{"compound": "β-SiC", "system": "(110)-oriented surface, H-passivated thin film, t = 6.2 Å", "method": "MS2", "EA [eV]": 2.57}
{"compound": "CuPt-ordered InAs₀.₅Sb₀.₅", "system": "(112̄0)-oriented surface, 4.4 Å thick layer", "method": "PET-MAD-S 1.6 (machine-learned potential)", "surface energy γ [J/m^2]": 0.42}
{"compound": "Ni2B", "space_group": "I4/mcm", "system": "Ga substituting for B, 12.5% Ga", "method": "r2SCAN", "cell length a [Å]": 5.023, "lattice parameter c [Å]": 4.271, "average nearest-neighbor distance at the 10-coordinate dopant site [Å]": 2.288, "change in average atomic volume [%]": 5.250}
{"compound": "FeB-type MnB", "space_group": "Pnma", "system": "(001) surface, 4.1 Å film", "method": "LDA", "remark": "doubtful", "density of states within about 0.2 eV of the Fermi energy [states/eV per atom]": 0.479, "DOS spin polarization near EF [%]": 39.63, "max. atomic spin moment ms [Bohr magnetons]": 2.962}
{"compound": "Mg₂CaSb₂", "space_group": "P3̄m1, trigonal", "experimental value": "volume = 28.51 Å³/atom (diffraction)", "method": "PBE", "cell volume per atom [Å3/atom]": 28.9}
{"compound": "Ge₂SiN₄", "space_group": "R3m, rhombohedral", "method": "HSE06@PBE", "calculated maximum bandgap in the neighbourhood of the Fermi energy [eV]": 3.185, "calculated energy separation between the highest filled and lowest empty states [eV]": 3.185}
{"compound": "RuWO₄", "space_group": "Cmmm, orthorhombic", "system": "(100)-oriented surface, 13.5 Å thick layer", "method": "RPBE", "density of states within about 0.2 eV of the Fermi energy [states/eV per atom]": 0.575}
{"compound": "ScGa2AlN4", "space_group": "P3m1", "system": "neutral Al-on-Ga antisite (site 1 of 2), 32-atom cell, from the pure elements", "method": "PBEsol", "remark": "doubtful: it includes the strain energy of another functional's geometry", "defect formation enthalpy ΔHf [eV]": -1.74}
{"compound": "W₂CuLi₂O₈", "space_group": "P1̄, triclinic", "system": "N on the O site (next to 1 Li and 1 W), x_N = 6.25%", "method": "PBE", "total spin magnetic moment of the cell [Bohr magnetons]": 1, "max. atomic spin moment ms [Bohr magnetons]": 0.409}
{"compound": "CsI", "system": "(001) surface slab, roughly 12 angstroms thick", "method": "r2SCAN", "EA [eV]": 1.13}
{"compound": "PtAgCuZn", "space_group": "Pmm2", "method": "PET-MAD-S 1.6 (machine-learned potential)", "cell volume per atom [Å3/atom]": 14.5}
{"compound": "TaS₂", "space_group": "R3̄m, rhombohedral", "system": "nanosheet, number of layers: 2", "experimental value": "TaS2 (P63/mmc): work function = 5.6 eV", "method": "LDA", "WF [eV]": 5.34}
{"compound": "ZnMg₃Cd₈Pt₂Pd₂", "space_group": "Fmm2, orthorhombic", "method": "r2SCAN", "calculated energy band gap [eV]": 0.00}
{"compound": "CdK₄P₂", "space_group": "R3̄m, rhombohedral", "method": "r2SCAN", "E_f [eV/atom]": -0.47}
{"compound": "ordered Ta₀.₅Nb₀.₅N", "space_group": "P6̄m2, hexagonal", "system": "(112̄0)-oriented surface, 5.9 Å thick layer", "method": "PBEsol", "WF [eV]": 3.86}
{"compound": "wurtzite BP", "system": "(112̄0)-oriented surface, 14.4 Å thick layer", "method": "PBE", "ionisation energy [eV]": 5.22}